Calculated properties

[PW91] ZrTiPd2Sn2 (P-4m2, No. 115) (remark: doubtful): electron effective mass = 0.69 m0
[GW (G0W0 from PBEsol)] trigonal Te (P3221): calculated E_g (direct) = 0.455 eV [measured: band gap 0.33 eV (hexagonal)]
[DFT-LDA] Ni8Ge3Si5 (Cm) (remark: doubtful: it includes the strain energy of another functional's geometry): formation energy = -0.44 eV/atom
[PBE+D3(BJ)] ordered AlSe0.5S0.5 (P3m1, No. 156), (0001)-plane biaxial strain: +1.6%: perpendicular strain ε_⊥ along the (0001) normal = -0.876 %
[DFT (PBEsol)] Cs2CuGaCl6 (Fm-3m, No. 225) (remark: doubtful): average DOS within approximately ±0.2 eV of the Fermi level = 0.100 states/eV per atom
[DFT (PBE)] Li6SiWTe8 (P-42m, No. 111), (001)-plane biaxial strain: +0.8%: strain energy E_s = 0.243 meV atom⁻¹, average in-plane stress (σ_xx + σ_yy)/2 (tensile > 0) = 0.133 GPa
[DFT (PBE)] CsCl-type FeSi: average volume per atom = 10.6 Å³/atom
[DFT (PBE)] PbFCl-type LaOCl: calculated bandgap energy = 4.10 eV
[DFT (PBEsol)] Tl3Al3P3SbAs2 (P31m, No. 157): average volume per atom = 25.8 Å³/atom
[SevenNet-0 (machine-learned potential)] Cd2BiBr (P3m1, No. 156): formation energy = -0.31 eV/atom
[DFT (PBE)] 2H-ScCuO2: average volume per atom = 13.0 Å³/atom [measured: volume 12.78 Å³/atom (200 K, diffraction)]
[r2SCAN meta-GGA] In7AlN7As (Pm): average distance from the N site to its 4 nearest neighbors = 2.161 Å
[r2SCAN meta-GGA] YIn4N5 (I4/m): calculated E_g (direct) = 1.230 eV
[DFT (PBEsol)] AgAlGe2O6 (R-3, No. 148): harmonic average of the effective mass of holes over crystal directions = 2.886 m0
[r2SCAN+rVV10] CdTiO2S (P4/mmm, No. 123), in the PbTiO2S lattice: average DOS within approximately ±0.2 eV of the Fermi level = 0.100 states/eV per atom
[DFT (PBEsol)] Ge2GaSb3Te4Se4 (Cm, No. 8): theoretical density = 6.066 g/cc, mean nearest-neighbour (NN) spacing = 2.693 Å, a-axis lattice constant = 12.55 Å, b lattice parameter = 5.709 Å, lattice constant c = 11.96 Å, ∠(a, c) of the conventional cell = 116.0 deg
[DFT-LDA] alpha-PbO (P4/nmm, No. 129): average volume per atom = 18.8 Å³/atom [measured: volume 19.83 Å³/atom (295 K, diffraction)]
[r2SCAN meta-GGA] P2S5 (Fdd2, No. 43): calculated bandgap energy = 1.76 eV
[DFT (PBEsol)] NaSbO3 (P4/mbm, No. 127): theoretical density = 5.476 g/cc, mean nearest-neighbour (NN) spacing = 2.075 Å, a-axis lattice constant = 5.427 Å, lattice constant c = 3.969 Å, average distance from the Sb site to its 6 nearest neighbors = 1.984 Å [measured: NaSbO3 (R-3): density 4.8 g/cm³ (powder, commercial grade, about 95% pure)]
[GFN1-xTB (tight binding)] ordered Hf0.25Ti0.75O2 (Cmmm, No. 65), +1% uniaxial deformation along [100]: harmonic average of the effective mass of holes over crystal directions = 0.818 m0, strain energy E_s = 0.713 meV atom⁻¹, uniaxial stress σ (positive in tension) = 2.378 GPa
[DFT (PBEsol)] PbZrO3 (Amm2, No. 38), at 1.5 gigapascals (remark: without LO-TO splitting): ω_max(Γ) = 567 cm^-1
[WC] AlB2-type HfB2, +3% uniaxial deformation along [0001]: average DOS within approximately ±0.2 eV of the Fermi level = 0.093 states/eV per atom
[PBE+D3(BJ)] InVN2Cl2 (Cm), -2% biaxial strain in the (100) plane: maximum first-shell N–neighbour separation r_max = 2.123 Å, perpendicular strain ε_⊥ along the (100) normal = 1.478 %
[DFT (PBEsol)] Fe2CoNi (P4/mmm, No. 123) (remark: doubtful): mean carrier speed at the Fermi energy = 2.349 10⁵ m/s
[DFT (PBEsol)] AsTaO4 (Cmmm, No. 65), at 1.5 gigapascals: maximum first-shell Ta–neighbour separation r_max = 2.018 Å, dilatation ΔV/V = -0.881 %
[DFT (PBE)] Nb2TiVO8 (Cmm2, No. 35): magnetization M = 0.24 μB per atom
[RPBE+SOC] rock-salt ScN (Fm-3m, No. 225): average volume per atom = 11.7 Å³/atom [measured: volume 11.39 Å³/atom (diffraction)]
[DFT (PBE)] ordered Ga0.5Al0.5Sb (P3m1, No. 156), (11-20)-plane biaxial strain: -4.5% (remark: without LO-TO splitting): ω_max(Γ) = 335 cm^-1
[PET-OMat-S (machine-learned potential)] InAgBr2 (R3m, No. 160): average volume per atom = 38.7 Å³/atom
[PBE+U] Ca3GdRh20Sb6 (R3m): formation energy = -0.19 eV/atom
[DFT (PBEsol)] BaMnSb2 (I4/mmm, No. 139), +3% biaxial strain parallel to (001), zero out-of-plane strain: largest on-site spin moment = 3.719 Bohr magnetons, strain energy E_s = 16.28 meV atom⁻¹, average in-plane stress (σ_xx + σ_yy)/2 (tensile > 0) = 2.866 GPa [measured: BaMnSb2 (I4/mmm): ordered moment 3.95 μB (for Mn, at 4 K, by neutron diffraction, on a single crystal)]
[DFT (PBEsol)] NaIO2F2 (Cmcm, No. 63), +2.4% biaxial strain parallel to (010), zero out-of-plane strain: strain energy E_s = 3.630 meV atom⁻¹, average in-plane stress (σ_xx + σ_yy)/2 (tensile > 0) = 1.879 GPa